According to HSE06+D3(BJ), Au₄TeSe [P4mm, #99] has a calculated band gap of 0.41 eV.
According to DFT-PBEsol, CeScSi [I4/mmm, #139] ((001) in-plane biaxial strain of -3%, no out-of-plane cell relaxation) has a net magnetic moment of 0.18 μB per atom.
According to rVV10, FeS [P4/nmm, #129] has a calculated band gap of 0.00 eV. Experimentally, FeS (P-62c) has a band gap of 0.1 eV (p-type).
At the DFT-HSE06 level, Nb₃Ru₄Cu [I4/mmm, #139] shows a lowest optical phonon at the zone centre (negative if imaginary) of 107.6 cm⁻¹.
According to DFT-HSE06, Al₂BAs₃ [I4̄m2, #119] (biaxially strained by -0.75% in the (001) plane) has a calculated band gap of 1.57 eV.
At the HSE12s level, A15 V₃Ge [Pm3̄n, #223] (uniaxial [001] strain of -1.5%) shows a calculated band gap of 0.00 eV. Measurements on unstrained V3Ge (Pm-3n) find a band gap of 0 eV (a metal, no gap).
According to DFT-PBEsol, K₂AcSbSe₄ [P2/m, #10] (at the lattice parameters of K₂AcSbTe₄) (remark: without LO-TO splitting) has a highest zone-center phonon frequency of 139 cm⁻¹.
According to rSCAN, ZrHfS₃Te [P3m1, #156] (biaxially strained by -0.5% in the (0001) plane) has a density of states within about 0.2 eV of the Fermi level of 0.231 states/eV per atom.
At the DFT-HSE06 level, ScInBiO₂ [I4mm, #107] ((001) in-plane biaxial strain of +2.4%, no out-of-plane cell relaxation) shows a calculated band gap of 0.00 eV.
At the DFT-PBEsol level, Y2AuZn [P4/mmm] shows a density of states within about 0.2 eV of the Fermi level of 0.710 states/eV per atom, a mean Fermi velocity of 3.506 10⁵ m/s, a shear modulus (Hill average) of 37.13 GPa, a Young's modulus (Hill average) of 96.38 GPa, an elastic constant C11 of 119.0 GPa and an elastic constant C12 of 65.18 GPa.
According to PET-OMat-S (machine-learned potential), FeAlGe [P4/nmm, #129] (+4.5% shear deformation between [110] and [001]) (remark: without LO-TO splitting) has a highest zone-center phonon frequency of 342 cm⁻¹.
According to DFT-r2SCAN, Sn₃Ge₂Si₃ [P3m1, #156] (at 0.5 gigapascals) has a change in volume of -0.810 %.